Within DFT (r2SCAN), BeNi4BH2 (I422, No. 97) is found to have a heat of formation of -0.16 eV per atom.
Within DFT (r2SCAN), copper manganese oxide (CuMnO4) (C2/c, No. 15) is found to have a heat of formation of -1.10 eV per atom.
cesium chromium arsenide (CsCr3As3) (P21/m, No. 11) was studied in r2SCAN+rVV10, where its heat of formation equals -0.31 eV per atom.
Within HSE06+D3, zirconium titanium sulfide (ZrTiS4) (P2/m, No. 10) is found to have a heat of formation of -1.58 eV per atom.
Within DFT (r2SCAN), LiAc2TaO6 (C2/m) is found to have a heat of formation of -3.39 eV per atom.
Within r2SCAN+U, strontium vanadium oxide (Sr2VO4) (I4/mmm, No. 139) is found to have a heat of formation of -3.01 eV per atom.
Ra3Ba2Zr3O11 (P4/mmm) was studied in DFT (r2SCAN), where its heat of formation equals -3.37 eV per atom.
potassium lanthanum iron oxide (KLa2FeO4) (P-3m1, No. 164) was studied in r2SCAN+U, where its heat of formation equals -2.73 eV per atom.
zinc succinate (ZnH4C4O4) (C2, No. 5) was studied in DFT (PBE), where its heat of formation equals -0.77 eV per atom.
Within r2SCAN+rVV10, cesium bismuth copper sulfide (CsBi2CuS4) (R3m, No. 160) is found to have a heat of formation of -0.61 eV per atom.
Ba6PbSn2 (P-62m) was studied in r2SCAN+rVV10, where its heat of formation equals -0.74 eV per atom.
Within r2SCAN+rVV10, scandium chromium niobium sulfide (ScCr2NbS6) (R-3, No. 148) is found to have a heat of formation of -1.34 eV per atom.
Al3B5C (P-62m, No. 189) was studied in DFT (PBE), where its heat of formation equals 0.12 eV per atom.
lithium cobalt fluoride (LiCoF4) (P21/c, No. 14) was studied in r2SCAN+rVV10, where its heat of formation equals -2.55 eV per atom.
Be4NaSbO7 (F-43m, No. 216) was studied in DFT (r2SCAN), where its heat of formation equals -2.54 eV per atom.
Within DFT (r2SCAN), Ba2TaO6B (Cmcm, No. 63) is found to have a heat of formation of -3.09 eV per atom.
Within DFT (r2SCAN), CuPN2 (I-42d) is found to have a heat of formation of -0.27 eV per atom.
Within DFT (PBEsol), CuTlSb2Te4 (Cmc21, No. 36) is found to have a heat of formation of -0.10 eV per atom.
Within DFT (PBE), rutile rhenium dioxide is found to have a heat of formation of -1.34 eV per atom. As measured, ReO2 (phase not stated) has a formation enthalpy of -423 kJ/mol (298 K).
Within r2SCAN+rVV10, B3 magnesium sulfide is found to have a heat of formation of -1.64 eV per atom. Experiment gives MgS (Fm-3m) a formation enthalpy of -346 kJ/mol (298.15 K).
Within DFT (PBE), SrF (Pm-3m) (no spin) is found to have a heat of formation of -1.89 eV per atom.
Within DFT (r2SCAN), CaCr2O4 (P21/m) is found to have a heat of formation of -2.72 eV per atom. In the lab, CaCr2O4 (Pnma) shows a formation enthalpy of -1830 kJ/mol, or -2.71 eV/atom (298 K, thermochemical tables).
Within hybrid DFT (HSE06), BeBaSiO4 (F-43m, No. 216) is found to have a heat of formation of -3.02 eV per atom.
Within DFT (PBE), erbium copper silicide (Er2CuSi3) (Fmmm, No. 69) is found to have a heat of formation of -0.71 eV per atom.
HfZrOs2 intermetallic (Fm-3m, No. 225) was studied in DFT (r2SCAN), where its heat of formation equals -0.70 eV per atom.
Within DFT (r2SCAN), beryllium titanate (BeTiO3) (Fddd, No. 70) is found to have a heat of formation of -3.05 eV per atom.
cesium scandium chromium fluoride (CsScCrF6) (I-4m2, No. 119) was studied in r2SCAN+U, where its heat of formation equals -3.45 eV per atom.
Hf4Ge2Te3 (P63/mmc, No. 194) was studied in r2SCAN+rVV10, where its heat of formation equals -0.82 eV per atom.
Within DFT (r2SCAN), LuMg2Cr3S8 (R-3m) is found to have a heat of formation of -1.44 eV per atom.
Within DFT (PBE), beryllium carbonate (BeCO3) (P4122, No. 91) is found to have a heat of formation of -1.93 eV per atom. As measured, BeCO3 (phase not stated) has a formation enthalpy of -245 kcal/mol, or -2.12 eV/atom (298.15 K).
Within r2SCAN+rVV10, SiPS2 (P2/m) is found to have a heat of formation of -0.51 eV per atom.
Within DFT (r2SCAN), silver gold sulfide (AgAuS) (I41/amd, No. 141) is found to have a heat of formation of -0.10 eV per atom.